Calculated properties

formula, symmetry, theory, remark, result, observed
Mn5O8, R-3m, r2SCAN+U, -, "largest local moment 3.83 μB; magnetic polarization J 0.84 T; absolute value of the spin polarization at E_F 100 %; lowest energy among non-FM spin configurations, referenced to FM -7 meV per magnetic atom", "Mn5O8 (C2/m): ordered moment 2.4 μB (for Mn, 9 K, neutron powder diffraction)"
BaEuSn2O6, Cmmm, r2SCAN, the magnetic order is undecided, "largest local moment 6.73 μB; magnetic polarization J 0.58 T; absolute value of the spin polarization at E_F 93 %; lowest energy among non-FM spin configurations, referenced to FM 1 meV per magnetic atom", -
AgTiVS4, Imma, r2SCAN, -, "largest local moment 1.67 μB; magnetic polarization J 0.00 T; lowest energy among non-FM spin configurations, referenced to FM -12 meV per magnetic atom", -
LiTi5Sn3, Cmcm, PBE, -, "largest local moment 0.36 μB; magnetic polarization J 0.10 T; absolute value of the spin polarization at E_F 9 %; lowest energy among non-FM spin configurations, referenced to FM 3.3 meV per magnetic atom", -
CdFeTe2, Pmc21, r2SCAN+rVV10, -, "largest local moment 3.30 μB; magnetic polarization J 0.00 T; lowest energy among non-FM spin configurations, referenced to FM -72 meV per magnetic atom", -
RbTcF4, C2/c, PBE0, -, "largest local moment 2.26 μB; magnetic polarization J 0.00 T; lowest energy among non-FM spin configurations, referenced to FM -14 meV per magnetic atom", -
Ba2MnSbO6, I4/mmm, r2SCAN+U+rVV10, -, "largest local moment 3.38 μB; magnetic polarization J 0.35 T; lowest energy among non-FM spin configurations, referenced to FM 14 meV per magnetic atom", -
U3As2N2, R-3m, r2SCAN, -, "largest local moment 2.30 μB; magnetic polarization J 0.51 T; absolute value of the spin polarization at E_F 98 %; lowest energy among non-FM spin configurations, referenced to FM 25 meV per magnetic atom", -
La2AlGe2, Cmcm, r2SCAN, the magnetic order is undecided, "largest local moment 0.20 μB; magnetic polarization J 0.06 T; absolute value of the spin polarization at E_F 11 %; lowest energy among non-FM spin configurations, referenced to FM 3 meV per magnetic atom", -
ZrWI7, Cm, r2SCAN+rVV10, -, "largest local moment 1.60 μB; magnetic polarization J 0.00 T; lowest energy among non-FM spin configurations, referenced to FM -71 meV per magnetic atom", -
Hg2FeWO6, P-1, r2SCAN+U, -, "largest local moment 3.48 μB; magnetic polarization J 0.00 T; lowest energy among non-FM spin configurations, referenced to FM -6 meV per magnetic atom", -
vacancy-ordered double perovskite cesium hexachlorotungstate(IV), -, PBE, -, "largest local moment 1.16 μB; magnetic polarization J 0.08 T; absolute value of the spin polarization at E_F 100 %; lowest energy among non-FM spin configurations, referenced to FM 20 meV per magnetic atom", -
Sr8Fe2As2O7, R-3m, r2SCAN, -, "largest local moment 2.79 μB; magnetic polarization J 0.00 T; absolute value of the spin polarization at E_F 0.0 %; lowest energy among non-FM spin configurations, referenced to FM -29 meV per magnetic atom", -
LiPdF3, R3c, HSE06, -, "largest local moment 1.44 μB; magnetic polarization J 0.00 T; lowest energy among non-FM spin configurations, referenced to FM -60 meV per magnetic atom", -
CsMn4As3, P4/mmm, r2SCAN+rVV10, -, "largest local moment 3.96 μB; magnetic polarization J 0.00 T; lowest energy among non-FM spin configurations, referenced to FM -393 meV per magnetic atom", -
α-manganese tetrafluoride, -, r2SCAN+U, the magnetic order is undecided, "largest local moment 2.36 μB; magnetic polarization J 0.00 T; lowest energy among non-FM spin configurations, referenced to FM 0.0 meV per magnetic atom", -